Formula	Symmetry	Case	Method	Theoretical electronic band gap [eV]	experiment
NaLaZr2O6	I-42m	+2% biaxial strain in the (001) plane	LDA	3.69	-
Cd₄SSe₂Te	Pmm2, No. 25	+1% uniaxial strain along [010]	HSE06	1.15	-
Hf₄ZrC₂N₃	Imm2, No. 44	-	PBE	0.00	-
ZrO2	P42/nmc	-1% uniaxial strain along [110]	HSE06@PBE	6.10	unstrained ZrO2 (tetragonal, P42/nmc): band gap 5.8 eV
Y₂PbTiO₆	R32, No. 155	on the lattice of Y2PbZrO6	optB88-vdW	1.40	-
IrNiGeSi	Pmc2₁, No. 26	+2.4% uniaxial strain along [001]	LDA	0.00	-
Ge₄SSe₂Te	Cm, No. 8	-	r2SCAN	1.01	-
alpha-cristobalite-like carbon dioxide	P4₁2₁2, No. 92	-	rev-vdW-DF2	6.54	-
Se (elemental selenium)	Pbam, No. 55	-	revPBE	0.00	Se (hexagonal, P3121): band gap 1.74 eV (300 K, direct)
SiGe	Cm, No. 8	-1% biaxial strain in the (010) plane	GFN1-xTB (tight binding)	0.22	Si0.5Ge0.5 (alloy, amorphous): optical gap 1.43 eV (film, hydrogenated a-Si,Ge:H, about 50 at.% Ge, magnetron sputtered, Tauc plot)
cubic dimagnesium stannide	-	-	WC	0.00	band gap 0.21 eV (antifluorite, 298 K)
GeSc4Te7	P-3m1	-	HSEsol	1.07	-
CuPt-ordered InGaSb₂	-	-1.2% biaxial strain in the (0001) plane	HSE06	0.00	unstrained Ga0.5In0.5Sb (alloy, F-43m): band gap 0.43 eV
H₁₂CuSnN₂O₆	P1̄, No. 2	-1.5% biaxial strain in the (100) plane	PBEsol+D3	0.64	-
CdIn2Te4	I-4	on the lattice of CdGa2Te4	PBE0@PBE	2.00	unstrained CdIn2Te4 (I-4): band gap 1.2 eV (295 K, photocurrent spectroscopy)
TiSnS₂Se₂	P3m1, No. 156	-	r2SCAN+rVV10	0.29	-
MgSb2TiS6	R3	-	PBE	0.77	-
ZrN (zirconium(III) nitride)	P6₃/mmc, No. 194	-	r2SCAN+rVV10	0.00	ZrN (phase not stated): band gap 0 eV (metallic, no gap)
Hf3S4Se2	-	sheet, +0.5% uniaxial strain in its plane, at right angles to a shortest lattice vector	PBE0@PBE	2.45	-
PbBi₂TiO₆	R3, No. 146	+2% biaxial strain in the (0001) plane, other dimensions held	r2SCAN	2.33	-
FeB-type YNi	Pnma, No. 62	+0.75% biaxial strain in the (100) plane	PBEsol	0.00	-
InGaSe₂	-	two-dimensional structure	PBE0@PBE	3.13	-
Ga₂AlN₃	P3m1, No. 156	-2.4% uniaxial strain along [11-20]	r2SCAN+D3(BJ)-ATM	3.01	Ga2AlN3 (alloy, P63mc): band gap 4.09 eV (film, photoluminescence peak)
MoS₂ (moly disulfide)	-	two-dimensional structure, +4% biaxial strain in its plane	non-SCC DFTB+LJ (tight binding)	0.48	-
Au₂AgSn	P6̄m2, No. 187	+2% biaxial strain in the (0001) plane	PBE	0.00	-
InGaN2	Pmc21	+0.75% uniaxial strain along [010]	PBEsol	0.46	In0.5Ga0.5N (alloy, wurtzite, P63mc): band gap 1.75 eV (film, 295 K, optical absorption)
BaLaFe₂O₆	R32, No. 155	-	HSE06	0.00	-
In₅AlP₄As₂	Cm, No. 8	+3% biaxial strain in the (001) plane	HSE06@PBE	0.65	-
ScInGaN3	Imm2	+2.4% biaxial strain in the (001) plane, other dimensions held	B3LYP	2.48	-
SnTi2O6	C2	-	TPSS	3.83	-
La₂CoSnO₆	Fm3̄m, No. 225	at 10 GPa	PBEsol	0.00	-
Bi₃SbS₃Te₃	-	two-dimensional structure, +2% biaxial strain in its plane	r2SCAN	0.84	-